Computed values

HSE run on Ag4Si2TeSSe4 in Cm, (1,1) superlattice finished: median ħω of optical transitions = 5.745 eV
r²SCAN run on hcp Y in P63/mmc finished: crystal density = 4.405 g/cm³, mean nearest-neighbor separation = 3.556 Å, unit-cell edge length a = 3.685 Å, c lattice constant = 5.700 Å, average bond length from Y to its 12 closest atoms = 3.621 Å; vs observed: density 4.48 g/cm³ (hcp, 293 K), a = 3.648, c = 5.732 Å (α, 298 K)
SevenNet-l3i5 (machine-learned potential) run on GaCdNiCo2CuFe2 in Pmm2, (3,3) superlattice finished: V/N = 12.7 A^3/atom
MS2 run on Pb4SrBa in P21/m, (2,2) superlattice (remark: doubtful: it includes the strain energy of another functional's geometry) finished: formation enthalpy = -0.47 eV atom⁻¹
PET-OMat-S (machine-learned potential) run on Pt4V in I4/m finished: elastic tensor component C44 = 118.8 GPa, Poisson's ratio ν_H in the Hill approximation = 0.343, polycrystalline longitudinal elastic wave velocity v_l = 4.326 km s⁻¹, polycrystalline shear wave velocity = 2.115 km s⁻¹, Debye temperature (elastic) = 286.5 K
DFT-LDA run on Co3Ni3Pt2 in Pmmn, 2 + 2 superlattice finished: magnetization M = 0.93 μ_B/atom
DFT-LDA run on GeP, two-dimensional (2D) nanosheet, bilayer, 0° twist, P atop Ge finished: electron affinity χ = 5.01 eV
PET-OMAD-S+D3(BJ) (machine-learned potential) run on Sc2InAlN4 in Pm finished: isotropic shear modulus μ (Hill approximation) = 43.66 GPa, Young's modulus (Voigt–Reuss–Hill average) = 118.8 GPa, Poisson's ratio ν_H in the Hill approximation = 0.361, polycrystalline longitudinal elastic wave velocity v_l = 6.625 km s⁻¹, polycrystalline shear wave velocity = 3.092 km s⁻¹, Debye temperature (elastic) = 439.9 K
GGA-PBEsol run on hexagonal Gd2O3 in P-3m1 finished: V/N = 13.9 A^3/atom; vs observed: Gd2O3 (Ia-3): volume 15.70 Å³/atom (diffraction)
N12-SX run on Sc2Se3, two-dimensional (2D) nanosheet, parallel bilayer, Se-on-Se stacking finished: calculated E_gap = 2.25 eV
r²SCAN run on AlFe3Ge2 in P4/mmm finished: V/N = 11.5 A^3/atom
GGA-PBEsol run on AuCoCaSiGe in Imm2, (1,1) superlattice finished: K_0 = 104 GPa